{"compound": "diamond-cubic germanium", "method": "PET-OMAD-S (machine-learned potential)", "cell volume per atom [Å³/atom]": 22.8, "experimental value": "volume 22.63 Å³/atom (diffraction)"}
{"compound": "ordered In0.8Ga0.2Te", "space_group": "Immm", "method": "MACE-MPA-0 (machine-learned potential)", "cell volume per atom [Å³/atom]": 30.1}
{"compound": "CuAgAl2STe3", "space_group": "P1", "method": "HSE06", "cell volume per atom [Å³/atom]": 26.6}
{"compound": "AlCo2Zr", "space_group": "Pm-3m", "method": "HSE06", "remark": "doubtful", "cell volume per atom [Å³/atom]": 15.0}
{"compound": "AgBSe2", "space_group": "P-1", "method": "PET-MAD-S 1.6+D3(BJ) (machine-learned potential)", "cell volume per atom [Å³/atom]": 24.1}
{"compound": "θ-tantalum nitride", "space_group": "P-6m2", "method": "LAK", "cell volume per atom [Å³/atom]": 11.1, "experimental value": "volume 10.78 Å³/atom (diffraction)"}
{"compound": "Fe3RuTa2", "space_group": "P6_3/mmc", "method": "r2SCAN", "cell volume per atom [Å³/atom]": 14.0}
{"compound": "SnV5", "space_group": "Cmmm", "method": "PBEsol", "cell volume per atom [Å³/atom]": 14.1}
{"compound": "SrRbCl3", "space_group": "P4/mbm", "method": "rev-vdW-DF2", "cell volume per atom [Å³/atom]": 33.5}
{"compound": "ordered FeCoSi0.75Ge0.25", "space_group": "Pm", "method": "PET-OMat-S (machine-learned potential)", "cell volume per atom [Å³/atom]": 11.1}
{"compound": "ordered W0.5Mo0.5Te2", "space_group": "Pmn2_1", "method": "r2SCAN+D3(BJ)", "cell volume per atom [Å³/atom]": 25.9}
{"compound": "CaRh2B2", "space_group": "Fddd", "method": "r2SCAN+SOC", "cell volume per atom [Å³/atom]": 14.4, "experimental value": "volume 14.29 Å³/atom (diffraction)"}
{"compound": "ordered VCoSi0.75Ge0.25", "space_group": "P-43m", "method": "SevenNet-l3i5 (machine-learned potential)", "cell volume per atom [Å³/atom]": 13.6}
{"compound": "NiMoTi4", "space_group": "P4/mmm", "method": "r2SCAN", "cell volume per atom [Å³/atom]": 15.3}
{"compound": "Ni3W", "space_group": "Pm-3m", "method": "EAM (force field)", "cell volume per atom [Å³/atom]": 11.7}
{"compound": "AlLuC", "space_group": "P2_1/m", "method": "HSE06", "cell volume per atom [Å³/atom]": 15.5}
{"compound": "GaPd2Pt2Fe4Si2Ge", "space_group": "I4mm", "method": "PBEsol", "cell volume per atom [Å³/atom]": 13.2}
{"compound": "HgZn4Se3Te2", "space_group": "C2", "method": "r2SCAN", "cell volume per atom [Å³/atom]": 26.2}
{"compound": "SnGa3IrScY2Ge", "space_group": "Pm", "method": "N12", "cell volume per atom [Å³/atom]": 19.1}
{"compound": "CuScCaSrO6", "space_group": "F-43m", "method": "PBEsol", "cell volume per atom [Å³/atom]": 11.7}
{"compound": "GaNi7P2", "space_group": "I4/mmm", "method": "r2SCAN", "cell volume per atom [Å³/atom]": 11.4}
{"compound": "ordered InTe0.5Se0.5", "space_group": "P2/m", "method": "r2SCAN+D3(BJ)", "cell volume per atom [Å³/atom]": 33.0}
{"compound": "Li2O (lithium oxide)", "space_group": "Fm-3m", "method": "HSE06", "cell volume per atom [Å³/atom]": 7.9, "experimental value": "volume 8.23 Å³/atom (diffraction)"}
{"compound": "AgCrSnSe4", "space_group": "Imma", "method": "r2SCAN", "cell volume per atom [Å³/atom]": 23.9}
{"compound": "Pd3PtTe8", "space_group": "C2/m", "method": "rev-vdW-DF2", "cell volume per atom [Å³/atom]": 24.9}
{"compound": "TaTi2WMo2", "space_group": "P4/mmm", "method": "r2SCAN+SOC", "cell volume per atom [Å³/atom]": 16.1}
{"compound": "Pd9TaMg2", "space_group": "P4/mmm", "method": "MACE-MPA-0 (machine-learned potential)", "cell volume per atom [Å³/atom]": 15.8}
{"compound": "Sn2Rh", "space_group": "I4/mcm", "method": "HSE06", "cell volume per atom [Å³/atom]": 19.4, "experimental value": "volume 19.37 Å³/atom (diffraction)"}
{"compound": "PdTa4", "space_group": "P-1", "method": "SOGGA", "cell volume per atom [Å³/atom]": 17.0}
{"compound": "ordered RbAlSe0.5S1.5", "space_group": "P1", "method": "PBEsol", "cell volume per atom [Å³/atom]": 28.6}
{"compound": "CuNiScMg", "space_group": "F-43m", "method": "r2SCAN+rVV10", "cell volume per atom [Å³/atom]": 15.2}
{"compound": "Au3Pd2CuCa6", "space_group": "Cmmm", "method": "HSE06", "cell volume per atom [Å³/atom]": 23.5}